| formula | symmetry | system | measured | theory | remark | result |
|---|---|---|---|---|---|---|
| Sn4Se5S3 | P3m1 | - | - | PET-MAD-S 1.6+D3(BJ) (machine-learned potential) | - | modulus of rigidity (Hill average) 20.30 GPa; Young's modulus (Voigt–Reuss–Hill average) 51.61 GPa; energy relative to the Cm ordering with 58% unlike pairs 3.365 meV per atom; isotropic Poisson ratio (VRH) 0.271 |
| KSnSb | P63mc | - | band gap = 0.54 eV (powder, diffuse reflectance) | HSE06@PBE | - | calculated band gap 0.52 eV |
| LuGaGe | P-6m2 | - | - | MACE-MPA-0 (machine-learned potential) | - | enthalpy of formation -0.48 eV per atom |
| Au2Mg | I4/mmm | - | - | r2SCAN | - | average DOS within approximately ±0.2 eV of the Fermi level 0.297 states/eV per atom; average electron speed at the Fermi level 11.53 10⁵ m/s |
| Zn2HfSnO6 | R3, rhombohedral | - | - | r2SCAN | doubtful | m<sub>h</sub>* (harmonic average over directions) 3.585 m_0 |
| tetragonal Ni<sub>2</sub>NCl | #115 | - | - | PET-OMat-S (machine-learned potential) | - | average volume per atom 13.4 Å³/atom |
| ZnSe | P63mc | on the lattice of ZnS | unstrained ZnSe (F-43m): Poisson's ratio = 0.28 (polycrystal, CVD), longitudinal speed of sound = 4.37 km/s, transverse speed of sound = 2.46 km/s; unstrained ZnSe (sphalerite, F-43m): Debye temperature = 278 K (0 K) | MACE-MPA-0+D3(BJ) (machine-learned potential) | - | single-crystal elastic constant C44 12.03 GPa; isotropic Poisson ratio (VRH) 0.444; isotropic aggregate V<sub>P</sub> 4.777 km/s; polycrystalline shear wave velocity 1.511 km/s; elastic Debye temperature θ<sub>D</sub> 190.2 K |
| w-AlN | - | +1.6% biaxial strain parallel to (11-20) | AlN (F-43m): highest zone-centre phonon = 646 cm⁻¹ (film, infrared spectroscopic ellipsometry) | PBEsol | without LO-TO splitting | maximum zone-center phonon frequency (no LO-TO splitting) 695 cm^-1 |
| trigonal Al<sub>2</sub>YScO<sub>6</sub> | #164 | at 10 GPa | - | PBEsol | - | electron effective mass m* 0.43 m_0 |
| monoclinic Al<sub>5</sub>Cu<sub>6</sub> | #15 | ε<sub>biax</sub> = +3% in the (001) plane, all other strains zero | - | PBEsol | - | average distance from each atom to its closest neighbor 2.490 Å; shortest center-to-vertex distance in the Cu coordination polyhedron 2.471 Å; maximum distance from Cu to its first-shell neighbors 2.709 Å |
| palmierite-type Sr<sub>3</sub>P<sub>2</sub>O<sub>8</sub> | - | uniaxial strain ∥ [11-20]: -1% | - | PBEsol | - | calculated band gap 5.62 eV |
| orthorhombic ordered K<sub>2</sub>LiAs<sub>0.5</sub>P<sub>0.5</sub> | #38 | -1.5% biaxial strain parallel to (001) | - | PET-OMAD-S+D3(BJ) (machine-learned potential) | - | strain energy E<sub>s</sub> 1.610 meV per atom; average of the two in-plane principal stresses (tension taken as positive) -0.681 GPa |
| trigonal ordered TiSnS<sub>3.5</sub>Se<sub>0.5</sub> | #156 | - | - | HSE06 | - | calculated band gap 0.46 eV |
| Pb6SeTe5 | C2/m | - | - | PBEsol | doubtful | m<sub>h</sub>* (harmonic average over directions) 0.127 m_0 |
| tetragonal BiYNa | #139 | ε<sub>biax</sub> = -4.5% in the (001) plane, all other strains zero | - | PBE | - | average DOS within approximately ±0.2 eV of the Fermi level 0.563 states/eV per atom; strain energy E<sub>s</sub> 45.89 meV per atom; average of the two in-plane principal stresses (tension taken as positive) -5.673 GPa |
| rhombohedral Nb<sub>2</sub>Si<sub>3</sub>C<sub>5</sub> | #160 | at 2 GPa | - | PET-MAD-S 1.6 (machine-learned potential) | - | average volume per atom 11.7 Å³/atom |